According to BEEF-vdW, with its ensemble's spread, rhombohedral Ir3La (space group No. 166) has a ΔE_f of -0.54 eV per atom.
Experiment gives Hf2SnC (P63/mmc) a bulk modulus of 169 GPa (211 MAX phase, hexagonal, powder, 300 K, high-pressure energy-dispersive XRD in DAC). At the HSE06+D3 level, hafnium tin carbide MAX phase shows a B_0 of 163 GPa.
Experimentally, NdScO3 (Pnma) has a refractive index of 2.15 (film, ellipsometry at 400 nm). According to revPBE, NdScO3 (space group Pnma) (remark: of the electrons alone, at long wavelengths) has a refractive index n of 2.21 and a double refraction of 0.0620.
In experiments on LaCuOS (P4/nmm), a = 3.999, c = 8.522 Å (polycrystal, X-ray diffraction). According to PBEsol, LaCuOS (space group P4/nmm) has an a-axis length of 3.935 Å and a lattice constant c of 8.386 Å.
At the PBE level, monoclinic lithium trivanadate (space group No. 11) (remark: the highest polar mode's) shows a transverse optical phonon frequency at the Γ point of 1012 cm⁻¹.
At the revTPSS level, NaV2O4 (space group C2/c) shows a ΔE_f of -2.28 eV per atom.
According to HSE06, pyrite-type silicon diarsenide (space group No. 205) has a calculated electronic band gap of 0.00 eV.
According to PBEsol, hexagonal MnPtGa (space group P63/mmc) has a ΔE_f of -0.39 eV per atom.
Experimentally, ZnAl2O4 (Fd-3m) has a refractive index of 1.78 (gahnite, at 589 nm). According to r2SCAN, ZnAl2O4 spinel (space group Fd-3m) (remark: of the electrons alone, at long wavelengths) has a refractive index n of 1.80 and a double refraction of 0.000.
According to HSEsol, AgBiP2Se6 (space group R-3) has a ΔE_f of -0.24 eV per atom.
According to PBE, monoclinic barium pentatitanate (space group No. 14) has a ΔE_f of -3.08 eV per atom.
According to r2SCAN+D3, C15 Pt2Ce has a local spin moment on Ce of 1.00 μB.
According to PBEsol, Reuss's bound at 300 K, on the crystal relaxed again in that, orthorhombic Al2SiO6H2 (space group No. 62) has a B_0 of 145 GPa.
At the BEEF-vdW level, ZnSO4·7H2O (space group P212121) shows an effective isotropic shear modulus μ of 10.1 GPa, an effective isotropic Young modulus Y of 26.5 GPa, a polycrystalline Poisson's ratio ν of 0.308, a C11 of 34.6 GPa, a C12 of 18.8 GPa and a C13 of 17.8 GPa.
In experiments on K3SmGa3B12S12I (P6322), the optical gap is 2.35 eV (diffuse reflectance). At the r2SCAN+D3 level, K3SmGa3B12S12I (space group P6322) (remark: 4f levels left out) shows a calculated electronic band gap of 2.78 eV.
When Gd2O3 (Ia-3) is measured, the formation enthalpy is -1819.6 kJ/mol (298.15 K). At the vdW-DF-cx level, C-type gadolinia shows a ΔE_f of -3.60 eV per atom.
In experiments on Cu2ZnSnSe4 (I-4), the band gap is 1.0 eV. At the r2SCAN0 level, Cu2ZnSnSe4 (space group I-42m) shows a calculated electronic band gap of 1.60 eV.
As measured, Cs2CrO4 (Pnma) has a formation enthalpy of -2.116 eV/atom (298 K). At the r2SCAN level, orthorhombic cesium chromate (space group No. 62) shows a ΔE_f of -2.17 eV per atom.
Experimentally, SnCuRh2 (Fm-3m) has a = 6.146 Å (L21 Heusler, powder, 298 K). At the LDA level, L21 SnCuRh2 shows an a-axis length of 6.075 Å.
At the HSE06+D3 level, cesium silver antimony chloride double perovskite shows a calculated smallest direct band-gap energy E_g,dir of 3.26 eV.
At the LDA level, monazite-type samarium phosphate shows a high-frequency dielectric constant of 3.59.
As measured, Mn2SiO4 (Pnma) has a shear modulus of 54.6 GPa (olivine, single crystal, 298 K, Hill average of single-crystal constants, resonance) and a Poisson's ratio of 0.314 (olivine, single crystal, 298 K, Hill average of single-crystal constants, resonance). At the PBE level, tephroite (manganese orthosilicate) shows an effective isotropic shear modulus μ of 38.6 GPa, an effective isotropic Young modulus Y of 104 GPa, a polycrystalline Poisson's ratio ν of 0.349, a C11 of 144 GPa, a C12 of 83.8 GPa and a C13 of 74.8 GPa.
According to LDA, Li2ZrF6 (space group P-31m) (remark: without LO-TO splitting) has an ω_max(Γ) of 591 cm⁻¹.
In experiments on LuNi2B2C (I4/mmm), the Debye temperature is 360 K (calorimetric, specific heat). At the MS2 level, tetragonal lutetium nickel borocarbide (space group No. 139) shows a P-wave velocity of 6.04 km/s, a shear wave velocity of 3.12 km/s and a characteristic Debye temperature Θ of 471 K.
According to B3LYP, chalcopyrite zinc silicon phosphide (space group No. 122) has a cell volume per atom of 19.8 Å³ per atom.
At the LAK level, Pd2Al (space group Pnma) shows a ΔE_f of -0.70 eV per atom.
Measurements on Nb2CAs (P63/mmc) find a bulk modulus of 224 GPa (MAX phase). At the r2SCAN+D3 level, Nb2CAs MAX phase (space group P63/mmc) shows a B_0 of 223 GPa.
According to r2SCAN, tetragonal calcium carbide (space group No. 139) has a calculated smallest direct band-gap energy E_g,dir of 2.71 eV.
According to AM05, layered VLiO2 (space group No. 166) has a magnetic moment of 0.00 Bohr magnetons per atom.
Experimentally, PbWO4 (I41/a) has a formation enthalpy of -1121 kJ/mol (298 K, Kubaschewski's thermochemical tables). At the PET-MAD (a learned potential that was trained on r2SCAN), at its own relaxed structure and not DFT's level, scheelite-type PWO shows a ΔE_f of -2.09 eV per atom.
At the r2SCAN0 level, thenardite-type silver sulphate shows a calculated smallest direct band-gap energy E_g,dir of 4.40 eV.
When Cu3SbSe4 (I-42m) is measured, the band gap is 0.3 eV. According to HISS, permingeatite (Cu3SbSe4) (structure relaxed at the r²SCAN level) has a calculated smallest direct band-gap energy E_g,dir of 0.28 eV.